DFT results

Within GLLB-SC, an atomically thin sheet of ScInTe3 is found to have a calculated minimum direct band gap of 1.175 eV.
Within DFT (PBE), Sr2HfSnO6 (Fm-3m) is found to have a calculated minimum direct band gap of 3.765 eV.
Within DFT (PBEsol), Zn2InGaO5 (P63/mmc) (biaxial ε∥ = +3%, (0001) plane) is found to have a calculated minimum direct band gap of 1.243 eV. Experiment gives unstrained Zn2InGaO5 (P63/mmc) a band gap of 3.23 eV (powder, optical gap).
In4P2AsSb (P-4m2) (at 6 GPa) was studied in DFT (PBEsol), where its calculated minimum direct band gap equals 0.169 eV.
ordered ZnSe0.5Te0.5 (R3m) was studied in HSE06@PBE, where its calculated minimum direct band gap equals 1.398 eV. Experiment gives ZnSe0.5Te0.5 (alloy, F-43m) a band gap of 2.12 eV.
trigonal elemental selenium was studied in DFT (PBE), where its calculated minimum direct band gap equals 1.185 eV. In the lab, it shows a smallest direct gap of 1.95 eV (at an unstated temperature).
CaH2GeO4 (I-42d) was studied in DFT-LDA, where its calculated minimum direct band gap equals 4.216 eV.
Within PBE+D3(BJ), HgMg2SeTe2 (P3m1) is found to have a calculated minimum direct band gap of 0.625 eV.
chalcopyrite CuGaS2 (I-42d) was studied in DFT (PBEsol), where its calculated minimum direct band gap equals 0.710 eV. In experiments on CuGaS2 (I-42d), the band gap is 2.43 eV (chalcopyrite, 300 K).
aluminium dichloride (Pnna) (lattice parameters set to GaCl2 values) was studied in HSE06@PBE, where its calculated minimum direct band gap equals 4.285 eV.
Sb4GaVSe10 (Cm) was studied in DFT (PBE) (remark: doubtful: the gap is so narrow that the bands may be crossed or inverted), where its calculated minimum direct band gap equals 0.407 eV.
Within GW (G₀W₀@LDA), cubic zinc(II) sulfide is found to have a calculated minimum direct band gap of 3.465 eV. As measured, ZnS (F-43m) has a band gap of 3.68 eV (zinc blende, direct, bulk).
ordered Sn0.375Si0.625 (P-43m) was studied in HSE06 hybrid DFT, where its calculated minimum direct band gap equals 1.143 eV.
Within rSCAN, Li2HgSi2O6 (R-3) is found to have a calculated minimum direct band gap of 2.421 eV.
Within PBE0, In5Al2NAs6 (Imm2) is found to have a calculated minimum direct band gap of 1.001 eV.
Within DFT-LDA, K3Ca2SbO6 (Fddd) is found to have a calculated minimum direct band gap of 2.755 eV.